Calculated properties

Task: estimate the DFT (PBE) result for tetragonal ordered CsCl0.5Br0.5 (P4mm).
Answer: K0 14 GPa

Q: What does r2SCAN+D3(BJ) give for orthorhombic ordered Mo0.75W0.25S2 (Imm2) ((010) biaxial strain, ε = +2%)?
A: The unit cell dimension a is 3.233 Å, the unit-cell parameter b is 24.49 Å, the cell length c is 5.600 Å, the density is 5.454 g/cm^3, the nearest-neighbor distance averaged over all atoms is 2.415 Å and the shortest S nearest-neighbour distance is 2.409 Å.

Q: What does DFT (PBEsol) give for trigonal GaCu2InO4 (P-3m1) (remark: without LO-TO splitting)?
A: The highest Γ-point phonon frequency is 724 cm-1.

In experiments on InAs (F-43m) at ambient pressure, the volume is 27.79 Å³/atom (diffraction).
Task: estimate the DFT (PBE) result for wurtzite indium arsenide (3 GPa).
Answer: V/N 28.1 Å^3/atom